GGA-PBE predicts that an atomically thin sheet of CrCl$_3$ has a calculated lowest direct band-gap energy E$_{dir}$ of 1.898 eV.

rev-vdW-DF2 predicts that zinc-blende ZnS has a calculated lowest direct band-gap energy E$_{dir}$ of 1.973 eV. In the lab, it shows a band gap of 3.8 eV (zincblende, direct).

HSE06@PBE gives ordered K$_{0.5}$Li$_{0.5}$NbO$_3$ in R3m ((0001) in-plane biaxial strain of +0.8%) a calculated lowest direct band-gap energy E$_{dir}$ of 3.932 eV.

r²SCAN gives BaSrHfTiO6 in Pmm2 a calculated lowest direct band-gap energy E$_{dir}$ of 2.959 eV.

HSE06@PBE predicts that Sn3SiC4 in P-43m (+0.75% biaxial strain in the (001) plane) has a calculated lowest direct band-gap energy E$_{dir}$ of 2.320 eV.

HSE06 gives KO$_4$Cl in F$\bar{4}$3m a calculated lowest direct band-gap energy E$_{dir}$ of 6.911 eV. When KO4Cl (Pnma) is measured, the band gap is 6.0 eV (approximate value).

GGA-PBE gives Li2H2OS in Pm a calculated lowest direct band-gap energy E$_{dir}$ of 3.516 eV.

GW (G₀W₀@PBE) gives SnO$_2$ in P4$_2$/nmc a calculated lowest direct band-gap energy E$_{dir}$ of 2.100 eV. In the lab, SnO2 (P42/mnm) shows a band gap of 3.6 eV (300 K, optical).

HSEsol gives bixbyite In2O3 in Ia-3 a calculated lowest direct band-gap energy E$_{dir}$ of 2.482 eV. In the lab, it shows an optical gap of 3.7 eV (roughly, the onset of strong absorption, above a weak onset, at an unstated temperature).

HSE06@PBE predicts that α-Si3N4 in P31c (+4.5% shear strain between [1-100] and [0001]) has a calculated lowest direct band-gap energy E$_{dir}$ of 6.040 eV. In the lab, unstrained Si3N4 (P31c) shows an optical gap of 5.6 eV (powder, diffuse reflectance edge).

GGA-PBE gives Ge$_5$Si$_9$ in Cm a calculated lowest direct band-gap energy E$_{dir}$ of 0.937 eV.

HSE06 gives Al$_2$NP in P$\bar{6}$m2 a calculated lowest direct band-gap energy E$_{dir}$ of 1.520 eV.

r²SCAN gives ordered Ge$_{0.25}$Si$_{0.75}$O$_2$ in C2 (-2.4% strain along the [100] axis, no transverse cell relaxation) a calculated lowest direct band-gap energy E$_{dir}$ of 5.335 eV.

GGA-PBE predicts that Ag$_2$S in Cmcm has a calculated lowest direct band-gap energy E$_{dir}$ of 1.049 eV. Experimentally, Ag2S (P21/c) has a band gap of 1.0 eV (300 K).

GFN1-xTB (tight binding) gives ordered Si$_{0.5}$Ge$_{0.5}$C in P$\bar{6}$m2 (biaxially strained by -2.25% in the (10$\bar{1}$0) plane, cell otherwise fixed) a calculated lowest direct band-gap energy E$_{dir}$ of 2.199 eV.

GGA-PBEsol gives Sn$_2$CO$_6$ in C2 a calculated lowest direct band-gap energy E$_{dir}$ of 1.645 eV.

GW (G₀W₀@PBE) gives Al$_3$BN$_4$ in P3m1 a calculated lowest direct band-gap energy E$_{dir}$ of 6.089 eV.

AM05 gives Rb$_3$TaO$_8$ in I$\bar{4}$2m ([100] axis strained uniaxially by +2.4%) a calculated lowest direct band-gap energy E$_{dir}$ of 3.569 eV.

r²SCAN predicts that cubic perovskite BaTiO$_3$ (optimization started from an orthorhombic Pmmm cell) has a calculated lowest direct band-gap energy E$_{dir}$ of 2.377 eV. As measured, it has a band gap of 3.41 eV (thermal gap from high-temperature equilibrium conductivity (above 600 C), conductivity minimum vs PO2).

HSE06 predicts that ordered SrZr$_{0.5}$Ti$_{0.5}$O$_3$ in P4mm has a calculated lowest direct band-gap energy E$_{dir}$ of 3.896 eV.

PBE0@PBE predicts that a sheet of Zr2PtS3Se3 has a calculated lowest direct band-gap energy E$_{dir}$ of 2.351 eV.

GW (G₀W₀@PBEsol) gives 2H-CuScO$_2$ in P6$_3$/mmc a calculated lowest direct band-gap energy E$_{dir}$ of 3.483 eV. When CuScO2 (3-layer polytype, R-3m) is measured, the optical gap is 3.88 eV (powder, UV-vis absorption spectra).

GGA-PBE gives TiO$_2$-II in Pbcn ([001] axis strained uniaxially by -0.8%) a calculated lowest direct band-gap energy E$_{dir}$ of 2.646 eV. As measured, unstrained TiO2 (anatase, I41/amd) has a smallest direct gap of 3.98 eV (experiment quoted from earlier work).

LDA gives WSeS in P$\bar{6}$m2 a calculated lowest direct band-gap energy E$_{dir}$ of 1.502 eV. In experiments on WSeS (alloy, P63/mmc), the optical gap is 1.77 eV (1 layer, micro-photoluminescence peak).